| formula | symmetry | method | energy of formation [eV/atom] | experiment |
|---|---|---|---|---|
| SrCu2O2 | I41/amd | B3LYP | -1.62 | - |
| chalcopyrite zinc silicon phosphide | - | revPBE | -0.33 | formation enthalpy -123.9 kJ/mol |
| osmium diantimonide | Pnnm | r²SCAN | -0.06 | formation enthalpy -22.2 kJ/mol, or -0.0767 eV/atom (powder, high-temperature direct synthesis calorimetry) |
| TaPt3 | P21/m | GGA-PBE | -0.72 | - |
| tricobalt tetrasulfide | Fd-3m | GGA-PBEsol | -0.57 | formation enthalpy -358.99 kJ/mol, or -0.53152 eV/atom (298 K) |
| BaEr2CuO5 | Pnma | revPBE | -2.55 | - |
| CsPbI2Br | Pnma | LDA | -1.09 | - |
| Cr2AlC MAX phase | P63/mmc | revPBE | -0.17 | - |
| YbTe | Fm-3m | vdW-DF-cx | -1.57 | - |
| Gd(NO3)(OH)2 | P21 | revPBE+D3 | -1.46 | - |
| LaCoGe3 | I4mm | r2SCAN0 | -0.43 | - |
| neodymium tetraboride | P4/mbm | r²SCAN | -0.63 | formation enthalpy -266 kJ/mol (give or take 0.016, at 298 K) |
| titanium tin carbide MAX phase | - | HSE06+D3 | -0.90 | - |
| HfAu3 | Pmmn | r²SCAN | -0.52 | - |
| nickel(II) sulfate | Cmcm | PBE+U | -1.59 | formation enthalpy -873.2 kJ/mol (orthorhombic, 298 K) |
| delta-AuSn | - | RPBE | -0.17 | formation enthalpy -30.5 kJ/mol (hexagonal, 298 K) |